Simulation summary

According to HSE06, ordered Mg₀.₄Cd₀.₆Te(100) surface [#44] (4.6 Å thick) has a calculated smallest direct gap of 3.106 eV. When Mg0.4Cd0.6Te (alloy, F-43m) is measured, the band gap is 2.35 eV (film, 5 K). According to PBEsol, HgBa₂AsSb(010) surface [#11] (14.1 Å thick) has a calculated smallest direct gap of 0.792 eV. According to HISS, Cu₂MgGeSe₄(100) surface [#121] (11.4 Å thick) has a calculated smallest direct gap of 1.805 eV. At the PBEsol level, GaNa₃I₄ [#139] shows a calculated smallest direct gap of 1.883 eV. At the HSEsol level, a sheet of SnInSbTe4 [R3m] (2 layers) shows a calculated smallest direct gap of 0.684 eV. At the HSE06 level, the (010) surface of LaAuS2 [C2/m] (11.5 Å film) shows a calculated smallest direct gap of 2.583 eV. At the MS1 level, AlGa₂B₂P₅(010) surface [#8] (3.5 Å thick) shows a calculated smallest direct gap of 2.111 eV. According to HSEsol, Pb₂GaLiO₆(101̄0) surface [#162] (9.3 Å thick) has a calculated smallest direct gap of 1.897 eV.